| crystal | symmetry | system | functional | remark | result | experiment |
|---|---|---|---|---|---|---|
| GaCa₃O | No. 221 | In_Ga defect, 1/8 substitution | DFT (LDA) | - | electronic DOS in a window of about ±0.4 eV centered on the Fermi energy 0.575 states/eV per atom | - |
| KRb₂As | No. 63 | - | SG4 | - | cell volume per atom 40.2 A^3/atom | - |
| Hf₃S₂SeTe₃ | No. 8 | neutral V_Te defect (site 3 of 3), 27-atom host supercell, chemical potentials taken from the elemental phases | HSE06+D3(BJ) | doubtful: it includes the strain energy of another functional's geometry | energy of formation 3.81 eV | - |
| Mg₉Ca₂Sr | No. 166 | - | DFT-PBEsol | - | electronic DOS in a window of about ±0.4 eV centered on the Fermi energy 0.621 states/eV per atom | - |
| BiScBa₂O₆ | No. 148 | Cl_O defect, 1/18 substitution | HLE17 | - | net spin magnetic moment per cell 1.012 μB; largest single-site spin moment (m_max) 0.163 μB | - |
| platinum monoboride | No. 166 | Ni_Pt defect, 1/14 substitution | r²SCAN+rVV10 | doubtful | electronic DOS in a window of about ±0.4 eV centered on the Fermi energy 0.205 states/eV per atom | - |
| ScZnIn2 | - | (001) film, about 7 Å thick ({0001} on the underlying hexagonal axes), with Mg for the outermost In | HISS+SOC | - | electron work function 3.76 eV | - |
| Ti4AgC3 | P63/mmc | B substituting for C (site 2 of 2), 5.56% B | DFT-r2SCAN | - | a-axis lattice constant 3.076 Å; c-axis length 23.94 Å; average of the 6 shortest interatomic distances from the doping site 2.196 Å; atomic volume change ΔΩ/Ω_0 0.509 % | - |
| AuAgPt₈ | No. 10 | - | WC | - | cell volume per atom 15.5 A^3/atom | - |
| tin monoselenide | No. 11 | ultrathin sheet, 1 monolayer | DFT-PBEsol | doubtful: the cells may differ in a second way, such as a distortion that only some of them made, so their differences needn't come from the stated change | reciprocal of the direction-averaged inverse hole effective mass 0.096 m_0 | - |
| lanthanum sesquisulfide(010) slab | No. 12 | film thickness 18.9 Å | DFT-HSE06 | - | calculated band gap 3.04 eV | bulk La2S3 (phase not stated): band gap = 3.0 eV |
| two-layer pseudowollastonite (calcium metasilicate) | - | In_Si defect (site 1 of 2), 1/6 substitution | HISS | - | calculated width of the largest electronic gap close to E_F 4.697 eV; calculated gap between the highest occupied and lowest unoccupied levels 0.158 eV; net spin magnetic moment per cell 1 μB; largest single-site spin moment (m_max) 0.369 μB | - |
| Fe₃Sr₃Si₂SbO₁₄ | No. 150 | - | DFT-r2SCAN | not the ground state | a-axis lattice constant 8.327 Å; c-axis length 5.159 Å | a = 8.289, c = 5.144 Å (295 K, X-ray powder diffraction) |
| AlFe₂Ti | No. 123 | neutral Oᵢ defect, 32-atom host supercell, chemical potentials taken from the elemental phases | SOGGA11 | doubtful: it includes the strain energy of another functional's geometry | energy of formation -0.81 eV | - |
| Be₂MgTe₃(010) slab | No. 9 | film thickness 6.3 Å | DFT-HSE06 | - | calculated band gap 2.44 eV | - |
| BiSb₅Se₆Te₃ | No. 1 | neutral V_Se defect (site 4 of 6), 30-atom host supercell, chemical potentials taken from the elemental phases | rev-vdW-DF2 | doubtful: it includes the strain energy of another functional's geometry | energy of formation 1.51 eV | - |